Simulation summary

HSEsol predicts that Mg$_{2}$Cu intermetallic (space group Fddd, orthorhombic) has a formation energy of -0.10 eV/atom. In experiments on Mg2Cu (Fddd), the formation enthalpy is -28.8 kJ/mol (298 K). PBE gives Rb$_{2}$Cu$_{2}$TiS$_{4}$ (rubidium copper titanium sulfide) (space group P4$_{2}$/mcm, tetragonal) a volume of 23.8 Å³/atom. When it is measured, the volume is 22.95 Å³/atom (153 K, diffraction). PBE0 predicts that K2Ca(CO3)2 (space group R-3m) has an elastic constant C33 of 48.5 GPa, an elastic constant C44 of 14.3 GPa and an elastic constant C66 of 41.0 GPa. AM05 predicts that rock-salt lead(II) telluride has a lattice constant a of 6.467 Å. Experiment gives PbTe (Fm-3m) a = 6.461 Å (single crystal, undoped). vdW-DF3-opt2 gives K$_{2}$Mn(SO$_{4}$)$_{2}$·2H$_{2}$O (space group P-1, triclinic) a lattice constant a of 6.486 Å, a lattice constant b of 7.258 Å, a lattice constant c of 10.700 Å, a cell angle α of 72.65 degrees, a cell angle β of 74.31 degrees and a cell angle γ of 70.18 degrees. HSE06 gives fluorite thoria a formation energy of -4.03 eV/atom. Experimentally, it has a formation enthalpy of -1226 kJ/mol (298 K). r2SCAN+D3 gives VCo$_{3}$ intermetallic (space group P6$_{3}$/mmc, hexagonal) a lattice constant a of 4.951 Å and a lattice constant c of 12.072 Å. In the lab, it shows a = 5.032, c = 12.27 Å (diffraction). BLYP predicts that h-yttrium indium oxide has an electronic permittivity of 4.43. HSE06 gives ZnMoO4 (space group P-1) a static dielectric constant of 9.1. In the lab, it shows a static permittivity of 8.67 (ceramic, microwave frequency). PBE0 predicts that rock-salt zirconium monocarbide has a lattice constant a of 4.692 Å. In experiments on it, a = 4.67 Å (face-centred cubic). r2SCAN+rVV10 gives barium magnesium fluoride (space group Cmc2$_{1}$, orthorhombic) a formation energy of -4.06 eV/atom. BEEF-vdW gives δ-dinickel silicide a lattice constant a of 5.036 Å, a lattice constant b of 3.746 Å and a lattice constant c of 7.097 Å. When it is measured, a = 7.061, b = 4.992, c = 3.741 Å (orthorhombic Co2Si-type, 300 K, Pbnm setting, powder x-ray diffraction, on the paper's own axes). rev-vdW-DF2 gives CdI2-type GeI2 (space group P-3m1) a lattice constant a of 4.240 Å and a lattice constant c of 6.878 Å. When it is measured, a = 4.245 Å (CdI2 type). PBE gives orthorhombic SiS2 (space group Ibam) a lattice constant a of 6.360 Å, a lattice constant b of 11.142 Å and a lattice constant c of 5.591 Å. Experiment gives SiS2 (Ibam) a = 5.564 Å (structure determination, on the paper's own axes). HSE06 gives Nb$_{3}$Au intermetallic (space group Pm-3n, cubic) a volume of 17.6 Å³/atom. As measured, it has a volume of 17.56 Å³/atom (diffraction). r2SCAN+D3 gives Zr$_{2}$Ag intermetallic (space group I4/mmm, tetragonal) a lattice constant a of 3.236 Å and a lattice constant c of 11.983 Å. When it is measured, a = 3.246, c = 12.004 Å (X-ray powder diffraction). BLYP predicts that Cr5Ge3 (space group I4/mcm) has a formation energy of 0.18 eV/atom. MACE-MPA-0 (a learned potential that was trained on PBE), at its own relaxed structure and not DFT's gives D024 TiPd3 (space group P63/mmc) a volume of 15.2 Å³/atom. Measurements on TiPd3 (Pm-3m) find a volume of 13.94 Å³/atom (diffraction). vdW-DF3-opt2 gives chalcopyrite CuAlS2 (space group I-42d) a lattice constant a of 5.302 Å and a lattice constant c of 10.501 Å. When it is measured, a = 5.323, c = 10.44 Å (chalcopyrite, 298 K). HSE06+D3 gives spinel CdFe2O4 (space group Fd-3m) a lattice constant a of 8.664 Å. As measured, CdFe2O4 (Fd-3m) has a = 8.69 Å (cF56). B3LYP gives rhombohedral LAO a theoretical band gap of 5.94 eV. Experiment gives LaAlO3 (R-3c) a band gap of 5.6 eV (single crystal, optical measurement). PBE gives iodine chloride (space group P2$_{1}$/c, monoclinic) (remark: it relaxed far from the starting structure) a theoretical band gap of 1.98 eV. r2SCANh predicts that Tl$_{3}$CuNb$_{2}$Se$_{12}$ (thallium copper niobium selenide) (space group P2$_{1}$/c, monoclinic) has a volume of 27.8 Å³/atom. In experiments on it, the volume is 26.09 Å³/atom (175 K, diffraction). rVV10 gives potassium nonahydridorhenate(VII) (space group P-62m, hexagonal) a lattice constant a of 9.449 Å and a lattice constant c of 5.470 Å. As measured, it has a = 9.599, c = 5.549 Å (diffraction). B3LYP gives TiCl4 (space group P21/c) (remark: it relaxed far from the starting structure) a theoretical least direct gap of 5.33 eV. vdW-DF2 predicts that phase II cesium nitrate has a formation energy of -1.05 eV/atom. As measured, CsNO3 (P31) has a formation enthalpy of -494.2 kJ/mol, or -1.024 eV/atom (II, 298 K). optB86b-vdW predicts that rock-salt KBr (space group Fm-3m) has a longitudinal speed of sound of 3.16 km/s, a transverse speed of sound of 1.76 km/s and a Debye temperature of 169 K. Experimentally, it has a longitudinal speed of sound of 3.051 km/s (rock salt, single crystal, 300 K, Hill average of single-crystal constants, ultrasonic pulse), a transverse speed of sound of 1.696 km/s (rock salt, single crystal, 300 K, Hill average of single-crystal constants, ultrasonic pulse) and a Debye temperature of 177 K (representative value). HSE06+D3 gives lithium nickel phosphate (space group Pnma, orthorhombic) (remark: D3 may have made this false) a formation energy of -2.26 eV/atom. revPBE gives FeB-type YNi (space group Pnma) a formation energy of -0.44 eV/atom. vdW-DF2 predicts that nickel(II) sulfate (space group Cmcm, orthorhombic) has a volume of 11.5 Å³/atom. Experiment gives NiSO4 (Cmcm) a volume of 10.68 Å³/atom (diffraction). PET-OMat (a learned potential that was trained on PBE), at its own relaxed structure and not DFT's predicts that AuCu3-type uranium trialuminide has a volume of 19.4 Å³/atom. Experiment gives it a volume of 19.23 Å³/atom (diffraction). HSE06+D3 gives Bi4Ge3O12 (space group I-43d) a bulk modulus of 62 GPa.